Calculated properties

DFT (LDA) gives a Vac_Pd^{0} center in hexagonal FePd in P6_3/mmc, no. 194 (36-atom cell, Fe-rich) (remark: doubtful: it includes the strain energy of another functional's geometry) a formation energy of 2.52 eV.
Measurements on MgSiO3 (orthoenstatite, Pbca) find a formation enthalpy of -1546 kJ/mol, or -3.2052 eV/atom (298 K). DFT-PBE gives LiNbO3-type MgSiO3 (remark: doubtful: it includes the strain energy of another functional's geometry) a formation energy from the elements of -2.53 eV/atom.
DFT-r2SCAN gives an Al_Sc center in tetragonal ScTiN2 in P4/mmm, no. 123 (1 in 8) a unit-cell parameter a of 3.071 Å, a lattice constant c of 4.336 Å, an average of the 6 shortest interatomic distances from the doping site of 2.080 Å and a volumetric strain based on volume per atom of -1.793 %.
Measurements on Mg2Sn (Fm-3m) find a volume of 25.80 Å³/atom (diffraction). DFT-PBE gives cubic Mg2Sn an average volume per atom of 26.3 Å³ per atom.